First-principles data

Task: estimate the PET-OMat-S (machine-learned potential) result for TaCo2Ag (space group Fm-3m).
Answer: compression modulus 194 GPa

Task: estimate the MACE-MPA-0 (machine-learned potential) result for RuNbO4 (space group Cmmm).
Answer: compression modulus 203 GPa

Q: What does GGA-PBEsol give for HfSiC2 (space group R3m) (-2% (0001) biaxial strain)?
A: The strain energy per atom is 11.69 meV atom⁻¹ and the mean in-plane normal stress in the tension-positive convention is -7.426 GPa.

Q: What does GGA-PBEsol give for K5AuAs2 (space group P63/mmc) (-0.8% biaxial strain in the (10-10) plane)?
A: The unit cell dimension c is 19.00 Å, the calculated density is 3.384 g/cm^3, the mean NN distance is 2.969 Å, the d_min(As–first shell) is 2.467 Å, the distance from arsenic to the furthest atom in its first coordination sphere is 2.467 Å and the strain perpendicular to the (10-10) plane is 0.537 %.
In experiments on unstrained K5AuAs2 (P63/mmc), a = 5.73, c = 19.216 Å (single crystal, single-crystal X-ray diffraction).